Computed values

MoPtGa [Cmmm] was studied in HISS+SOC, where its density of states within about 0.2 eV of the Fermi energy equals 0.377 states/eV per atom.

cubic CoO [Fm-3m, no. 225] (+1.6% equibiaxial strain in (110), other strain components zero) was studied in PBEsol+SOC (remark: not the ground state), where its density of states within about 0.2 eV of the Fermi energy equals 1.978 states/eV per atom, its max. atomic spin moment m_s equals 2.471 μ_B and its largest magnitude of the atomic orbital moment μ_L equals 0.179 μ_B. In experiments on unstrained CoO (NaCl type, Fm-3m), the ordered moment is 3.8 μB (for Co, extrapolated to 0 K).

Y4Zn4AlPb [P4/m, no. 83] (-2.4% equibiaxial strain in (100), other strain components zero) was studied in HSE06, where its density of states within about 0.2 eV of the Fermi energy equals 0.405 states/eV per atom, its ΔE vs. the undeformed cell equals 14.40 meV atom⁻¹ and its mean in-plane stress (negative in compression) equals -4.412 GPa.

Within GGA-PBEsol, Mn3Sb [Cmcm, no. 63] (lattice fixed to that of Mn3As) is found to have a density of states within about 0.2 eV of the Fermi energy of 0.880 states/eV per atom, a spin polarisation near the Fermi level of 7.67 % and a max. atomic spin moment m_s of 2.491 μ_B.

Within r²SCAN, Hg4SrAs2 [R-3m, no. 166] (-2.4% strain along [11-20], no Poisson relaxation) is found to have a density of states within about 0.2 eV of the Fermi energy of 0.285 states/eV per atom and a uniaxial stress (tension positive) of -1.633 GPa.

Within BLYP, Pt2AgNiSi4 [Pm, no. 6] is found to have a density of states within about 0.2 eV of the Fermi energy of 0.321 states/eV per atom.

Sc2ZnAl [P4/mmm, no. 123] was studied in r2SCAN+D3(BJ)-ATM+SOC, where its density of states within about 0.2 eV of the Fermi energy equals 0.577 states/eV per atom and its average band velocity magnitude at E_F equals 3.647 10⁵ m/s.

Within r²SCAN, O3-NaNiO2 [R-3m, no. 166] is found to have a density of states within about 0.2 eV of the Fermi energy of 0.527 states/eV per atom, an average band velocity magnitude at E_F of 1.345 10⁵ m/s, a spin polarisation near the Fermi level of 100 % and a max. atomic spin moment m_s of 0.946 μ_B. In experiments on NaNiO2 (monoclinic Jahn-Teller distorted layered structure, C2/m), the ordered moment is 1 μB (powder, for Ni, neutron diffraction).

AlB2-type PuB2 (+3% strain along [0001], no Poisson relaxation) was studied in LDA (remark: not the ground state), where its density of states within about 0.2 eV of the Fermi energy equals 1.830 states/eV per atom, its average band velocity magnitude at E_F equals 1.422 10⁵ m/s, its spin polarisation near the Fermi level equals 70.40 %, its max. atomic spin moment m_s equals 3.628 μ_B, its ΔE vs. the undeformed cell equals 11.27 meV atom⁻¹ and its uniaxial stress (tension positive) equals 11.03 GPa.

Within BEEF-vdW, Mg4PdAg2 [R-3m, no. 166] is found to have a density of states within about 0.2 eV of the Fermi energy of 0.372 states/eV per atom.

Within r2SCAN+D3(BJ), W2VS3Se3 [Cm, no. 8] is found to have a density of states within about 0.2 eV of the Fermi energy of 0.369 states/eV per atom.

Within HSE06, SrZn4Sn [F-43m] is found to have a density of states within about 0.2 eV of the Fermi energy of 0.429 states/eV per atom.

MoWCo4Ni2 [Cmmm, no. 65] was studied in HSE12+SOC, where its density of states within about 0.2 eV of the Fermi energy equals 0.339 states/eV per atom.

TaCu3 [P6_3/mmc, no. 194] was studied in r²SCAN, where its density of states within about 0.2 eV of the Fermi energy equals 0.760 states/eV per atom.

Within AM05, Ti6PtIn [Pm-3, no. 200] (at 1.5 gigapascals) is found to have a density of states within about 0.2 eV of the Fermi energy of 1.209 states/eV per atom.

Within r²SCAN, Sn5Pb3Si2 [Imm2, no. 44] (biaxially strained by -3% in the (010) plane) is found to have a density of states within about 0.2 eV of the Fermi energy of 0.134 states/eV per atom and a mean in-plane stress (negative in compression) of -2.381 GPa.

Within r2SCAN+SOC, HfFeSb [P6_3mc, no. 186] is found to have a density of states within about 0.2 eV of the Fermi energy of 0.381 states/eV per atom, a max. atomic spin moment m_s of 1.642 μ_B and a largest magnitude of the atomic orbital moment μ_L of 0.050 μ_B.

TiCu5 [F-43m, no. 216] (+1.5% strain along [110], no Poisson relaxation) was studied in r²SCAN, where its density of states within about 0.2 eV of the Fermi energy equals 0.669 states/eV per atom, its ΔE vs. the undeformed cell equals 2.201 meV atom⁻¹ and its uniaxial stress (tension positive) equals 3.649 GPa.

Within optB88-vdW, Ti4W5 [P-3m1, no. 164] (biaxially strained by +2% in the (10-10) plane) is found to have a density of states within about 0.2 eV of the Fermi energy of 1.347 states/eV per atom.

Within GGA-PBEsol, Nb3Al2Mo4 [P-3m1] is found to have a density of states within about 0.2 eV of the Fermi energy of 0.657 states/eV per atom.

L12 Ni3In (under +5.4% shear between [110] and [001]) was studied in GGA-PBEsol, where its density of states within about 0.2 eV of the Fermi energy equals 1.046 states/eV per atom, its average band velocity magnitude at E_F equals 2.298 10⁵ m/s, its spin polarisation near the Fermi level equals -44.74 %, its max. atomic spin moment m_s equals 0.252 μ_B, its ΔE vs. the undeformed cell equals 12.16 meV atom⁻¹ and its τ equals 5.805 GPa.

Within SCAN, BaPtCdGa2 [I-4m2, no. 119] (-2.25% [110] uniaxial strain) is found to have a density of states within about 0.2 eV of the Fermi energy of 0.602 states/eV per atom.

WFe2Ni [P4/mmm] was studied in r²SCAN, where its density of states within about 0.2 eV of the Fermi energy equals 0.521 states/eV per atom, its average band velocity magnitude at E_F equals 3.699 10⁵ m/s, its spin polarisation near the Fermi level equals -39.64 % and its max. atomic spin moment m_s equals 1.754 μ_B.

AgCu [P4/mmm, no. 123] (-2.25% [110] uniaxial strain) was studied in HSE06, where its density of states within about 0.2 eV of the Fermi energy equals 0.227 states/eV per atom and its average band velocity magnitude at E_F equals 14.76 10⁵ m/s.

Within HSE06, Ni7Cu2 [P-31m, no. 162] (at 8 gigapascals) (remark: doubtful: the cells may be in different spin or electronic states, so their differences needn't come from the stated change) is found to have a density of states within about 0.2 eV of the Fermi energy of 0.336 states/eV per atom, a spin polarisation near the Fermi level of -33.37 % and a max. atomic spin moment m_s of 0.871 μ_B.

Within LDA, PuNTe [P4/nmm, no. 129] (biaxially strained by +2% in the (001) plane) is found to have a density of states within about 0.2 eV of the Fermi energy of 1.926 states/eV per atom, a spin polarisation near the Fermi level of 75.05 % and a max. atomic spin moment m_s of 3.373 μ_B.

Within optB88-vdW, W2NbS5Te [P3m1, no. 156] is found to have a density of states within about 0.2 eV of the Fermi energy of 0.335 states/eV per atom.

Within BEEF-vdW, MnP-type PdGe [Pnma, no. 62] is found to have a density of states within about 0.2 eV of the Fermi energy of 0.282 states/eV per atom.

TaNbPtCo3 [R3m, no. 160] was studied in TPSS, where its density of states within about 0.2 eV of the Fermi energy equals 1.362 states/eV per atom.

Within r2SCAN+rVV10, Ni5GaSe2 [I4/mmm, no. 139] (biaxially strained by -3% in the (001) plane) is found to have a density of states within about 0.2 eV of the Fermi energy of 0.451 states/eV per atom, a ΔE vs. the undeformed cell of 17.80 meV atom⁻¹ and a mean in-plane stress (negative in compression) of -7.097 GPa.

Within optPBE-vdW, TiIrCoPt [F-43m, no. 216] is found to have a density of states within about 0.2 eV of the Fermi energy of 1.473 states/eV per atom, an average band velocity magnitude at E_F of 1.835 10⁵ m/s, a spin polarisation near the Fermi level of -46.16 % and a max. atomic spin moment m_s of 1.401 μ_B.

Zr2TiGe2 [P4/mbm, no. 127] was studied in GGA-PBEsol, where its density of states within about 0.2 eV of the Fermi energy equals 1.007 states/eV per atom.